KCrAs2O7 [C2], -4.5% biaxial strain in the (001) plane, other dimensions held | SevenNet-0 (machine-learned potential) | E_strained − E_unstrained 25.45 meV atom⁻¹ | average in-plane normal stress (+ tensile, − compressive) -5.223 GPa
BaSrCoNiO5 [Pmmm, No. 47], (100)-plane biaxial strain: -3% | SevenNet-l3i5 (machine-learned potential) | E_strained − E_unstrained 13.91 meV atom⁻¹ | average in-plane normal stress (+ tensile, − compressive) -5.519 GPa
zirconium disulfide [P4_2/nmc, No. 137] | DFT-LDA (remark: doubtful: it includes the strain energy of another functional's geometry) | formation energy per atom -1.54 eV/atom; vs observed: ZrS2 (P-3m1): formation enthalpy = -135.3 kcal/mol (298 K)
Hf2ZrNb2N5 [R-3m], -2% biaxial strain in the (0001) plane | MACE-MPA-0 (machine-learned potential) | E_strained − E_unstrained 9.794 meV atom⁻¹ | average in-plane normal stress (+ tensile, − compressive) -6.940 GPa
TaTiCo6 [P-6m2, No. 187] | r²SCAN | formation energy per atom -0.06 eV/atom
TaRhTe4, sheet | GGA-PBEsol | lattice constant a 3.711 angstrom | lattice parameter b 12.41 angstrom | mean distance to the closest neighbouring atom 2.677 angstrom | thickness d from the bottommost to the topmost atom 3.990 angstrom
Cd3Mg3P4 [P-42m, No. 111] | GGA-PBE | formation energy per atom -0.19 eV/atom
Ta2NbN3 [P-62c, No. 190] | GGA-PBEsol | cell volume per atom 11.2 Å³ per atom
Ge3Sn [Cm, No. 8] | GGA-PBE | cell volume per atom 26.8 Å³ per atom
LaY3O6 [R3], -0.5% biaxial strain in the (0001) plane | GGA-PBEsol | cell volume per atom 14.8 Å³ per atom
Ga4Se3S [P3m1, No. 156] | SevenNet-l3i5+D3(BJ) (machine-learned potential) | lowest optical phonon frequency at Γ (imaginary shown as negative) 16.82 1/cm
Zn2STe [P3m1] | Stillinger-Weber (force field) | cell volume per atom 24.1 Å³ per atom
CoSi2 [Cmce] | GGA-PBEsol | cell volume per atom 12.3 Å³ per atom; vs observed: CoSi2 (Fm-3m): volume = 12.87 Å³/atom (diffraction)
Ba2TiZrO6 [P4/mmm, No. 123], at the lattice parameters of Ba2HfZrO6 | HSE | calculated smallest direct gap 3.327 eV
LiZnPSe4 [I-4, No. 82], at the lattice parameters of LiZnPS4 | BLYP | hole effective mass (harmonic mean over directions) 0.544 m0
LiAg3 [P6_3/mmc, No. 194], (0001)-plane biaxial strain: +2% | GGA-PBEsol | cell volume per atom 16.4 Å³ per atom